DFT results

Q: What does DFT (r2SCAN) give for Be2Hf3C4 [No. 166]?
A: The plasma energy in r2SCAN is 3.07 eV, the resistivity at 300 K of a square wire 8 nm wide in r2SCAN is 39.9 μΩ cm, the phonon-limited resistivity at 77 K by Ziman's formula in r2SCAN is 1.10 μΩ cm, the Drude lifetime of the electrons at 300 K in r2SCAN is 31.9 fs, the rise of the phonon-limited resistivity with temperature at 300 K is 0.530 % per K and the ratio of the highest to the lowest resistivity by direction in r2SCAN is 3.12.

Q: What does AMSET without the carriers' screening of phonons (r²SCAN's bands fitted to HSE06's, with spin-orbit coupling) give for CuTeCl5 [No. 2]?
A: The mobility of electrons at 300 K by AMSET is 1 cm²/(V s), the peak power factor with electrons at 300 K by AMSET is 1.0 μW/(cm K²), the Seebeck coefficient with 10¹⁹ electrons per cm³ at 300 K by AMSET is -462 μV/K, the peak figure of merit with electrons at 300 K for an assumed lattice is 0.03, the mobility of electrons at 300 K by AMSET along the second-best axis is 1 cm²/(V s) and the rate at which polar phonons scatter electrons in the pure crystal at 300 K is 416.3 per ps.

Task: estimate the r²SCAN+D4, from the Fermi surface result for LuTe2 [No. 164].
Answer: mean plasma frequency 3.73 eV

Q: What does DFT (r2SCAN) give for Sn3Cd3Cu2Rb10Sb2 [No. 63]?
A: The formation energy is -0.30 eV/atom.

Q: What does hybrid DFT (HSE06) give for WTi5O13 [No. 5]?
A: The computed least direct gap is 3.53 eV, the computed band gap with spin-orbit coupling is 3.50 eV, the density is 5.20 g/cm³ and the energy above competing phases is 54 meV/atom.

Q: What does DFT (PBEsol) give for AlWGe [No. 153]?
A: The highest zone-centre line's slope with pressure is 2.89 cm⁻¹ per GPa, the highest zone-centre line's Grüneisen parameter is 1.45, the highest Raman-active line's slope with pressure is 2.89 cm⁻¹ per GPa, the least Grüneisen parameter of a zone-centre line above 50 cm⁻¹ is 0.69, the bulk modulus under hydrostatic pressure is 187 GPa and the highest vibration at Γ, without the longitudinal shift is 374 cm⁻¹.

Task: estimate the Boltzmann equation in r²SCAN+U result for Fe2VF6 [P42/mnm] (temperature: 300, grain: 50) (remark: without scattering by spins).
Answer: mean lattice thermal conductivity at 300 K by the Boltzmann equation in r2SCAN+U 8.92 W/(m K), lattice thermal conductivity in its worst direction at 300 K by the Boltzmann equation in r2SCAN+U 7.78 W/(m K), ratio of the best direction's lattice thermal conductivity to the worst's at 300 K by the Boltzmann equation in r2SCAN+U 1.44 and mean lattice thermal conductivity in r2SCAN+U at 300 K in grains of 50 nm 5.7 W/(m K)

Task: estimate the DFT (r2SCAN) result for WCrFe2N4 [No. 63].
Answer: volume 9.4 Å³/atom

Q: What does r²SCAN+rVV10 with the gap of HSE06, with independent particles give for LiGaTe2 [P3m1]?
A: The film's extinction coefficient k at 248 nm is 1.45 and the film's refractive index n at 248 nm is 2.34.

Task: estimate the DFT (r2SCAN) result for YTe3 [No. 63].
Answer: volume 30.9 Å³/atom

Q: What does r²SCAN+U give for OsFeCa2O6 [No. 33]?
A: The density is 6.15 g/cm³ and the energy above competing phases is 10 meV/atom.

Task: estimate the hybrid DFT (HSE06) result for Se8S [P2/c].
Answer: computed least direct gap 1.63 eV

Q: What does DFT (r2SCAN) give for TaAlN2 [No. 194]?
A: The formation energy is -1.38 eV/atom.

Task: estimate the r²SCAN+rVV10 result for GaHg2AgTe4 [No. 7].
Answer: density 6.99 g/cm³ and cohesive energy 2.44 eV/atom

Q: What does DD-RSH-CAM with spin-orbit coupling give for Be2MgSe3 [No. 9]?
A: The computed excess of the least direct gap over the band gap by DD-RSH-CAM is 0.42 eV.

Task: estimate the DFT (r2SCAN) result for BaCa2Te3 [P-3m1].
Answer: magnetic moment 0.00 μB/atom

Q: What does r²SCAN+rVV10 give for AgZnAuSiTe4 [I-4] (temperature: 300)?
A: The lattice thermal conductivity in its best direction at 300 K by the Boltzmann equation in r2SCAN is 0.45 W/(m K), the mean lattice thermal conductivity with one isotope of each element at 300 K by the Boltzmann equation in r2SCAN is 0.42 W/(m K), the share of the heat-carrying phonons' scattering that is by four-phonon collisions at 300 K by the Boltzmann equation in r2SCAN is 29.7 %, the free path beyond which half of the heat is carried at 300 K by the Boltzmann equation in r2SCAN is 4.3 nm, the lattice thermal conductivity along a at 300 K by the Boltzmann equation in r2SCAN is 0.45 W/(m K) and the lattice thermal conductivity along b at 300 K by the Boltzmann equation in r2SCAN is 0.45 W/(m K).

Q: What does DFT (r2SCAN) give for Zr6SiB11 [No. 189]?
A: The computed band gap is 0.00 eV.

Q: What does r²SCAN+D4 give for NbI4 [Cmc21]?
A: The volume is 37.6 Å³/atom.

Q: What does r²SCAN+rVV10 give for Tl2SmCl5 [Pnma]?
A: The shear modulus is 12 GPa and the Young's modulus is 32 GPa.

Q: What does DFT (r2SCAN) give for CaGe [No. 63] (spin-orbit: if heavy)?
A: The phonon-limited resistivity at 300 K along the best direction is 24.71 μΩ cm, the ratio of the highest to the lowest resistivity by direction is 2.93, the phonon-limited resistivity at 77 K by Ziman's formula in r2SCAN, with any correction for spin-orbit coupling is 5.51 μΩ cm, the rise of the phonon-limited resistivity with temperature at 300 K in r2SCAN, with any correction for spin-orbit coupling is 0.362 % per K, the Drude lifetime of the electrons at 300 K in r2SCAN, with any correction for spin-orbit coupling is 15.4 fs and the plasma energy in r2SCAN, with any correction for spin-orbit coupling is 2.97 eV.

Task: estimate the DFT (r2SCAN) result for AlZr4N2 [No. 63].
Answer: bulk modulus 168 GPa

Task: estimate the DFT (PBEsol) result for W3Nb12La2O37 [No. 12] (wavelength: 633, thickness: 10).
Answer: redness a* 23, yellowness b* 21, chroma C* 32, share of sunlight that a flat surface absorbs 59 %, transmittance of daylight through a film 10 nm thick 84 % and width of the hyperbolic range of photon energy 0.00 eV

Task: estimate the PBEsol with the gap of HSE06, with independent particles result for Zr4MgN6 [No. 12] (gap: HSE06, wavelength: 248, period: 100, width: 30, height: 180).
Answer: film's refractive index n at 248 nm 2.81 and film's extinction coefficient k at 248 nm 1.59

Q: What does DFT (r2SCAN) give for Al2ZnGeSb4 [No. 121]?
A: The computed band gap is 0.47 eV.

Q: What does r²SCAN+rVV10 give for AlPTe4 [No. 112]?
A: The computed band gap is 0.65 eV.

Task: estimate the r²SCAN+U result for Ti3O5 [No. 9].
Answer: magnetic moment 0.00 μB/atom

Q: What does r²SCAN, quasi-harmonic to first order give for LiCa3Al6O12 [P63mc]?
A: The mean linear thermal expansion at 300 K by r2SCAN is 1.9 10⁻⁶/K, the mean linear thermal expansion from 300 to 1000 K by r2SCAN is 3.9 10⁻⁶/K, the mean Grüneisen parameter at 300 K by r2SCAN is 0.17 and the thermal pressure coefficient at 300 K by r2SCAN is 0.28 MPa/K.

Q: What does strained cells' levels (r²SCAN, without spin-orbit coupling) give for InNbRb4P4 [No. 23] (temperature: 900, bands: hse06, carriers: holes, doping: 19)?
A: The holes' deformation potential is 1.3 eV.

Q: What does r²SCAN+U give for CoNi4GeO8 [No. 216]?
A: The bulk modulus is 203 GPa.

Q: What does DFT (r2SCAN) give for rhombohedral TiBaO3?
A: The electronic permittivity is 5.24, the lowest optical vibration at Γ is 170 cm⁻¹, the highest vibration at Γ, with the longitudinal shift is 708 cm⁻¹ and the mean frequency of the polar vibrations is 224 cm⁻¹.
Experimentally, TiBaO3 (tetragonal perovskite, P4mm) has an electronic permittivity of 5.3 (single crystal, ellipsometry).

Task: estimate the r²SCAN+rVV10 result for SnNa2GeI3Br3 [No. 146].
Answer: formation energy -0.94 eV/atom